ordered FeGa0.5Al0.5 (P4/mmm, No. 123) by MACE-MPA-0 (machine-learned potential) => atomic volume 12 Å^3/atom
beta-PbO2 (P4_2/mnm, No. 136), uniaxially strained by +0.8% along [110] by PET-OMat-S (machine-learned potential) => atomic volume 15 Å^3/atom; vs observed: unstrained PbO2 (P42/mnm): volume 13.88 Å³/atom (diffraction)
TiNb (Pmm2) by PET-MAD-S 1.6 (machine-learned potential) => atomic volume 18 Å^3/atom
ZrS2 (Pca2_1, No. 29) by PET-OMAD-S (machine-learned potential) => atomic volume 19 Å^3/atom
PtCu2 (P-3m1, No. 164) by PBEsol => atomic volume 13 Å^3/atom
PbF2 (P4_12_12, No. 92) by PET-MAD-S 1.6 (machine-learned potential) => atomic volume 18 Å^3/atom; vs observed: PbF2 (Fm-3m): volume 17.46 Å³/atom (diffraction)
MgCu2O4 (I4_1/amd, No. 141) by PBE => atomic volume 12 Å^3/atom
InGa2As3 (I-4m2, No. 119) by GFN1-xTB (tight binding) => atomic volume 25 Å^3/atom